Simulation summary

[r²SCAN+D4] LaSeCl (space group Pnma): average high-frequency dielectric constant = 6.322, polarization-averaged long-wavelength refractive index = 2.514
[r2SCAN] silver bismuth sulfide AgBi3S6 (space group P-1), -0.8% uniaxial deformation along [010]: distance from sulfur to the furthest atom in its first coordination sphere = 3.044 Å, mean lateral strain ε_lat = 0.403 %
[optB88-vdW] InGa2P2As (space group I-4m2), +3.6% (001) biaxial strain: volume = 24 Å3/atom
[GFN1-xTB (tight binding)] NbMoSSe3 (space group P3m1) (remark: doubtful: it relaxed to a cell whose proportions differ from the given one's by over 8%): electronic density of states near the Fermi level (within about 0.2 eV) = 0.831 states/eV per atom
[LDA] Hf2TiSiC4 (space group P3m1): theoretical smallest direct gap = 0.963 eV
[HSE06+D3(BJ)] HfSnS2Se2 (space group Cm), -1.5% uniaxial deformation along [001]: theoretical band gap Eg = 0.4 eV
[EAM (force field)] Co-Cu compound CoCu2 (space group P-3m1): highest phonon frequency at q = 0 for the cell used in the calculation = 291.9 cm⁻¹
[PBEsol] barium strontium telluride BaSrTe2 (space group P4/mmm): lowest optical phonon frequency at Γ (imaginary shown as negative) = 43.03 cm⁻¹, average high-frequency dielectric constant = 6.275, average lattice thermal conductivity at 300 K = 5.649 W/(m·K), κ_lat ⊥ c at 300 K = 5.895 W/(m·K), lattice contribution to the c-axis thermal conductivity at 300 K = 5.157 W/(m·K), mean κ_lat of the monoisotopic crystal at T = 300 K = 5.764 W/(m·K)
[LDA] Zr-Nb-Mn compound ZrNbMn2 (space group P4/mmm): magnetic moment = 0.0 Bohr magnetons per atom
[r2SCAN] InGa2N2As (space group P3m1), under 15 GPa: lowest optical phonon frequency at Γ (imaginary shown as negative) = 47.74 cm⁻¹
[PET-MAD-S 1.6 (machine-learned potential)] Ti2Ge3C5 (space group P3m1): volume = 12 Å3/atom
[PBEsol] Zr-Mo-W compound Zr6MoW3 (space group Amm2): lowest optical phonon frequency at Γ (imaginary shown as negative) = 60.99 cm⁻¹
[r2SCAN] aluminum gallium telluride AlGaTe3 (space group Cc): electron effective mass m* = 0.29 m_e
[r2SCAN] Sc4Ti2MgZnN2 (space group I4/mmm): calculated density = 3.998 g/cm³, mean nearest-neighbor separation = 2.328 Å, cell length a = 6.251 Å, c lattice constant = 8.360 Å, average distance from Zn to its 12 nearest neighbors = 3.070 Å, average distance from Mg to its 12 nearest neighbors = 3.070 Å
[PBEsol] Y-Zn-Ga compound YZnGa3 (space group I4mm): volume = 18 Å3/atom
[r²SCAN+rVV10] ScPtCo4 (space group F-43m): electronic density of states near the Fermi level (within about 0.2 eV) = 0.954 states/eV per atom, spin polarization near EF = -72.96 %, largest local magnetic moment (spin contribution) = 1.880 Bohr magnetons
[r2SCAN] NbRuO4 (space group Cmmm): calculated density = 6.386 g/cm³, mean nearest-neighbor separation = 1.999 Å, cell length a = 6.505 Å, b-axis length = 6.604 Å, c lattice constant = 3.123 Å, average nearest-neighbor distance at the 6-coordinate Nb site = 2.005 Å
[LDA] MnFe7 (space group Fm-3m) (remark: doubtful): volume = 10 Å3/atom
[PBE0] In3GaSe3S (space group R3m): theoretical band gap Eg = 1.9 eV
[r2SCAN] potassium sodium lead bromide KNaPb2Br6 (space group R3): static dielectric constant = 18
[r2SCAN] scandium indium yttrium nitride Sc3In3YN7 (space group R3m): theoretical smallest direct gap = 2.262 eV
[BEEF-vdW] Mg2ScPd3 (space group P4/mmm): lowest optical phonon frequency at Γ (imaginary shown as negative) = 81.20 cm⁻¹
[SOGGA11] In4AlPAs4 (space group Imm2): transverse wave speed cT in a polycrystalline solid = 2.071 km/s, θD from elastic constants = 230.7 K
[r2SCAN] strontium nickel fluoride SrNiF6 (space group R-3m), under 16 GPa: volume = 10 Å3/atom [experiment: SrNiF6 (R-3m) at ambient pressure: volume = 12.02 Å³/atom (diffraction)]